DFT results

According to GAM, BeZnGe2As4 (I-4) has a volume of 22.7 Å³/atom.
At the PET-OMat-S (machine-learned potential) level, rhombohedral Ga8NAs7 (R3) shows a volume of 20.3 Å³/atom.
According to DFT-r2SCAN, NiCu3 (Pm-3m) has a volume of 11.2 Å³/atom.
According to bond-order (force field), CdTe (C2) has a volume of 30.3 Å³/atom. Experimentally, CdTe (F-43m) has a volume of 34.01 Å³/atom (diffraction).
According to DFT-r2SCAN, rhombohedral Nb3W (R-3m) has a volume of 17.3 Å³/atom.
At the PET-OMat-S (machine-learned potential) level, tetragonal Fe2GeSi (P4/mmm) shows a volume of 11.2 Å³/atom.
At the DFT-r2SCAN level, CuHg2GaTe4 (I-42m) shows a volume of 31.2 Å³/atom.
At the DFT-PBEsol level, cubic Mo6SbAs (Pm-3) shows a volume of 15.5 Å³/atom.